DFT results

Q: What does HSE06 give for In_Zn in MgZn₂O₃ (I4/mmm) (1 of 10 replaced)?
A: The theoretical maximum gap around the Fermi energy is 2.684 eV and the theoretical E_LUMO − E_HOMO is 0.000 eV.
In the lab, MgZn2O3 (alloy, P63mc) shows a band gap of 3.99 eV (film, optical transmission).

Q: What does HISS give for In_Al (6-fold site) in Al₂SiO₅ (Pnnm) (1 of 8 replaced)?
A: The theoretical maximum gap around the Fermi energy is 7.359 eV and the theoretical E_LUMO − E_HOMO is 7.359 eV.
When undoped Al2SiO5 (andalusite, Pnnm) is measured, the band gap is 9.2 eV (300 K, normal-incidence specular reflectance).

Task: estimate the r²SCAN result for Bi_Te (site 1 of 2) in ordered BeSe₀.₂₅Te₀.₇₅ (P4̄m2) (1 of 24 replaced).
Answer: theoretical maximum gap around the Fermi energy 1.966 eV and theoretical E_LUMO − E_HOMO 0.000 eV

Task: estimate the HSE06 result for P_N in MgGa₂GeN₄ (I4̄2m) (1 of 20 replaced).
Answer: theoretical maximum gap around the Fermi energy 2.825 eV and theoretical E_LUMO − E_HOMO 2.825 eV

Task: estimate the GW (G0W0 from PBEsol) result for double perovskite Ba₂MgTeO₆.
Answer: theoretical maximum gap around the Fermi energy 4.264 eV and theoretical E_LUMO − E_HOMO 4.264 eV

Q: What does HSE06 give for N substituting for O (site 8 of 9) in Pb3ZrTi2O9 (Pm) (5.56% N)?
A: The theoretical maximum gap around the Fermi energy is 1.602 eV, the theoretical E_LUMO − E_HOMO is 1.138 eV, the net magnetic moment of the simulation cell (spin only) is 1 μ_B and the largest local spin magnetic moment μ_spin is 0.528 μ_B.

Task: estimate the r2SCANh result for Ba_Cs in Cs₂AuH₅ (I4mm) (1 of 8 replaced).
Answer: theoretical maximum gap around the Fermi energy 1.556 eV and theoretical E_LUMO − E_HOMO 0.000 eV

Task: estimate the DD-r2SCANH result for Cd5S2Se3 (Cm).
Answer: theoretical maximum gap around the Fermi energy 1.750 eV and theoretical E_LUMO − E_HOMO 1.750 eV

Task: estimate the N12-SX result for an isolated sheet of PtOF₂.
Answer: theoretical maximum gap around the Fermi energy 2.599 eV and theoretical E_LUMO − E_HOMO 2.599 eV

Task: estimate the PBEsol0 result for Cr substituting for Ca in CaGe2O5 (P-1) (1 in 4) (remark: doubtful).
Answer: theoretical maximum gap around the Fermi energy 3.085 eV

Q: What does HSE06 give for hexagonal WSi2 (P6222)?
A: The theoretical maximum gap around the Fermi energy is 0.468 eV and the theoretical E_LUMO − E_HOMO is 0.468 eV.
Experiment gives WSi2 (hexagonal, P6222) a band gap of 0.4 eV (film, resistivity vs temperature).

Q: What does PBEsol give for ordered Cd₀.₆₂₅Zn₀.₃₇₅S₀.₃₇₅Se₀.₆₂₅ (P3m1)?
A: The theoretical maximum gap around the Fermi energy is 0.480 eV and the theoretical E_LUMO − E_HOMO is 0.480 eV.

Q: What does DD-RSH-CAM give for Mg₂TiSiN₄ (Pmn2₁)?
A: The theoretical maximum gap around the Fermi energy is 4.920 eV and the theoretical E_LUMO − E_HOMO is 4.920 eV.

Q: What does HSE06 give for a neutral P-on-Ga antisite (site 2 of 3) in InGa5P4As2 (C222) (24-atom cell)?
A: The theoretical maximum gap around the Fermi energy is 0.413 eV and the theoretical E_LUMO − E_HOMO is 0.000 eV.

Q: What does PBEsol give for neutral Zn_Hg in ordered Hg₀.₂₅Zn₀.₇₅S₀.₇₅Se₀.₂₅ (R3m) (simulation box of 32 atoms)?
A: The theoretical maximum gap around the Fermi energy is 0.919 eV and the theoretical E_LUMO − E_HOMO is 0.919 eV.

Task: estimate the PBEsol+SOC result for Ge₃N₄ (I4₁/amd).
Answer: theoretical maximum gap around the Fermi energy 2.116 eV and theoretical E_LUMO − E_HOMO 2.116 eV

Q: What does DSH give for Hf_W in h-WO₃ (P6/mmm) (dopant: Hf, 11.1%) (remark: doubtful: the cells may be in different spin or electronic states, so their differences needn't come from the stated change)?
A: The theoretical maximum gap around the Fermi energy is 0.625 eV, the net magnetic moment of the simulation cell (spin only) is 2 μ_B and the largest local spin magnetic moment μ_spin is 0.613 μ_B.
In experiments on WO3 (hexagonal, P6/mmm), the band gap is 2.74 eV (nanostructure, UV-vis diffuse reflectance).

Task: estimate the r2SCAN+rVV10 result for Mn_Zn in sphalerite ZnTe (1 of 16 replaced).
Answer: theoretical maximum gap around the Fermi energy 1.746 eV and theoretical E_LUMO − E_HOMO 1.746 eV
In the lab, undoped ZnTe (F-43m) shows a band gap of 2.39 eV (2 K).

Task: estimate the r²SCAN result for Ca4OCl6 (P63mc).
Answer: theoretical maximum gap around the Fermi energy 6.112 eV and theoretical E_LUMO − E_HOMO 6.112 eV

Task: estimate the HSE06+D3(BJ) result for ordered In₀.₃₇₅Ga₀.₆₂₅Te₀.₁₂₅Se₀.₈₇₅ (P3m1).
Answer: theoretical maximum gap around the Fermi energy 0.487 eV and theoretical E_LUMO − E_HOMO 0.487 eV

Task: estimate the HSE06 result for neutral Ga_Sb (site 3 of 3) in Ga₅AlP₃Sb₃ (Pmm2) (simulation box of 24 atoms) (remark: doubtful).
Answer: theoretical maximum gap around the Fermi energy 0.337 eV

Task: estimate the HSE06+D3(BJ) result for neutral Oᵢ in ZrSSe (P6₃mc) (simulation box of 24 atoms).
Answer: theoretical maximum gap around the Fermi energy 1.454 eV and theoretical E_LUMO − E_HOMO 1.454 eV
In the lab, undoped ZrSSe (alloy, P-3m1) shows a band gap of 1.32 eV (optical absorption).

Task: estimate the SOGGA result for Ge₂As₂Te₅ (P3̄m1).
Answer: theoretical maximum gap around the Fermi energy 0.248 eV and theoretical E_LUMO − E_HOMO 0.248 eV

Q: What does PBEsol give for a neutral Ni interstitial in NiSO4 (Cmcm) (36-atom cell) (remark: not the ground state)?
A: The theoretical maximum gap around the Fermi energy is 0.673 eV and the theoretical E_LUMO − E_HOMO is 0.000 eV.

Q: What does RS-DDH give for Mo_Y in hexagonal Y₂O₃ (P3̄m1) (1 of 12 replaced)?
A: The theoretical maximum gap around the Fermi energy is 4.144 eV, the theoretical E_LUMO − E_HOMO is 4.144 eV, the net magnetic moment of the simulation cell (spin only) is 3 μ_B and the largest local spin magnetic moment μ_spin is 2.464 μ_B.
Experiment gives undoped Y2O3 (cubic, Ia-3) a band gap of 5.6 eV.

Q: What does LDA give for neutral Srᵢ in Cs₂SrMnBr₆ (P3̄m1) (simulation box of 30 atoms) (remark: doubtful)?
A: The theoretical maximum gap around the Fermi energy is 0.879 eV.

Task: estimate the HSE06 result for a neutral As vacancy (4-fold site) in CsZn4As3 (P4/mmm) (32-atom cell).
Answer: theoretical maximum gap around the Fermi energy 0.667 eV and theoretical E_LUMO − E_HOMO 0.000 eV

Task: estimate the HSE06 result for Se substituting for P in CdSnPAs (P1) (1 in 10).
Answer: theoretical maximum gap around the Fermi energy 0.552 eV and theoretical E_LUMO − E_HOMO 0.000 eV

Task: estimate the HSE06 result for K₂AgCuTe₂ (P6̄m2).
Answer: theoretical maximum gap around the Fermi energy 1.362 eV and theoretical E_LUMO − E_HOMO 1.362 eV

Task: estimate the HSE06 result for an isolated sheet of ZnBi₂F₁₂.
Answer: theoretical maximum gap around the Fermi energy 4.875 eV and theoretical E_LUMO − E_HOMO 4.421 eV

Q: What does HSE06 give for Se_O (site 2 of 5) in coesite (SiO₂) (1 of 16 replaced)?
A: The theoretical maximum gap around the Fermi energy is 5.236 eV and the theoretical E_LUMO − E_HOMO is 5.236 eV.
Experimentally, undoped SiO2 (phase not stated) has a band gap of 8.6 eV.

Q: What does r²SCAN give for Al_Cd (site 2 of 3) in Cd₅HgSSe₅ (R3) (1 of 10 replaced)?
A: The theoretical maximum gap around the Fermi energy is 0.768 eV and the theoretical E_LUMO − E_HOMO is 0.000 eV.